Computed values

RbPaF6 in Cmme was studied in DFT-r2SCAN, where its crystal density equals 4.97 g/cm³, its formation energy ΔEcp relative to the most competing phases equals -37 meV atom⁻¹ and its crystal binding energy relative to isolated atoms equals 5.45 eV/atom.

Cd₂AuGaO₄ in C2/m was studied in DFT-r2SCAN, where its volume equals 13.2 A^3/atom.

Na₂MnSiO₄ in Pc was studied in DFT-PBE, where its site magnetic moment (max.) equals 3.89 Bohr magnetons, its saturation magnetisation μ_0M_s equals 0.00 T and its energy by which FM order is favored over the best competing order equals -5 meV per magnetic atom.

Within G₀W₀@r²SCAN (with r²SCAN's spin-orbit coupling added), zinc-blende ZnS in F-43m is found to have a computed smallest direct gap from G0W0 with spin-orbit coupling of 3.72 eV and a computed offset of the smallest direct gap above the band gap in G0W0 with SOC of 0.00 eV.

gamma-Ag₃SI was studied in HSE06+D3, where its heat of formation equals -0.15 eV/atom.

In2AlN3 in Cmc21 was studied in DFT-r2SCAN, where its volume equals 13.6 A^3/atom.

Within DFT-r2SCAN, Ni2B in Fddd is found to have a G-modulus of 107 GPa and a modulus of elasticity in tension of 285 GPa.

Al₂Nb₇O₁₁ in P3̄m1 was studied in DFT-r2SCAN, where its site magnetic moment (max.) equals 0.33 Bohr magnetons and its absolute spin polarisation at the Fermi level equals 0.0 %.

Within DFT-PBEsol, Li2YScO4 in P2/c is found to have a heat of formation of -3.01 eV/atom.

Cs₂O in Fm3̄m was studied in r²SCAN+rVV10, where its volume equals 30.0 A^3/atom. In experiments on Cs2O (R-3m), the volume is 33.10 Å³/atom (diffraction).

Within DFT-r2SCAN, Y6Ni2Ga in Immm is found to have a crystal density of 5.36 g/cm³, a formation energy ΔEcp relative to the most competing phases of 8 meV atom⁻¹, a crystal binding energy relative to isolated atoms of 4.45 eV/atom and a total density of states (TDOS) at EF of 0.87 per eV per atom.

LaCu3Ga4O12 in Im-3 was studied in DFT-r2SCAN, where its magnetic moment equals 0.00 μB per atom.

Within DFT-r2SCAN, CaZnPb in P6₃mc is found to have a volume of 24.8 A^3/atom.

Na₂Mn₅Ge₂O₁₀ in C2 was studied in r²SCAN+U, where its site magnetic moment (max.) equals 4.01 Bohr magnetons, its saturation magnetisation μ_0M_s equals 0.22 T and its energy by which FM order is favored over the best competing order equals -119 meV per magnetic atom.

UNiAs2 in P4/nmm was studied in DFT-r2SCAN, where its volume equals 18.3 A^3/atom.

HfBO in P3̄m1 was studied in r²SCAN+rVV10, where its heat of formation equals -2.09 eV/atom.

Within DFT-r2SCAN, HfSnF₆ in Fm3̄m is found to have a heat of formation of -3.38 eV/atom.

Within r²SCAN+U, SrCa3MnO5 in R3m is found to have a volume of 13.8 A^3/atom.

Within DFT-PBE, Sc8Zr2Al3Si7 in Amm2 is found to have a heat of formation of -0.72 eV/atom.

Within r²SCAN+U, MnSbOF₅ in P1 is found to have a site magnetic moment (max.) of 4.09 Bohr magnetons, a saturation magnetisation μ_0M_s of 0.00 T and an energy by which FM order is favored over the best competing order of -7 meV per magnetic atom.

La₂Ni₂O₅ in C2/c was studied in r²SCAN+U, where its largest altermagnetic band splitting equals 0.14 eV, its avg. altermagnetic splitting ΔE_avg equals 0.023 eV and its E(lowest non-altermagnetic order) − E(lowest altermagnetic order) equals 9.9 meV per magnetic atom.

Rb₃CrCl₅ in C2/c was studied in r²SCAN+U (remark: the magnetic order is undecided), where its magnetic moment equals 0.44 μB per atom.

Mn₂GeO₅ in C2/c was studied in r²SCAN+U+rVV10, where its site magnetic moment (max.) equals 3.24 Bohr magnetons, its saturation magnetisation μ_0M_s equals 0.00 T and its energy by which FM order is favored over the best competing order equals -21 meV per magnetic atom.

Within r²SCAN+rVV10, Ba₂SrI₃Br₃ in P6̄ is found to have a magnetic moment of 0.00 μB per atom.

Cs₃AuPbGe₃ in P2₁/m was studied in r²SCAN+rVV10, where its volume equals 37.2 A^3/atom.

Within DFT-PBE, CaBrCl in F4̄3m is found to have a crystal density of 2.47 g/cm³, a formation energy ΔEcp relative to the most competing phases of 7 meV atom⁻¹ and a crystal binding energy relative to isolated atoms of 3.82 eV/atom.

LiCoGa₂ in Fm3̄m was studied in DFT-r2SCAN, where its crystal density equals 6.96 g/cm³, its formation energy ΔEcp relative to the most competing phases equals 53 meV atom⁻¹, its crystal binding energy relative to isolated atoms equals 3.22 eV/atom and its total density of states (TDOS) at EF equals 0.49 per eV per atom.

Within mBJ, Ba₂AuSb in Fm3̄m is found to have a computed Eg (mBJ) of 1.00 eV.

Within r²SCAN+D4, HfMoO₄(TeO₃) in P3 is found to have a lowest optical phonon frequency at Γ of -19 cm^-1 and a max. Gamma-point phonon frequency (incl. LO/TO splitting) of 993 cm^-1.

Within DFT-PBE, Y₂Mo₃Al in P6₃/mmc is found to have a heat of formation of -0.08 eV/atom.

Within DFT-r2SCAN, AlF3 in Fd-3m is found to have a volume of 14.0 A^3/atom. In experiments on AlF3 (R-3c), the volume is 10.90 Å³/atom (diffraction).

TmAgF₄ in Cmcm was studied in DFT-r2SCAN, where its heat of formation equals -3.40 eV/atom.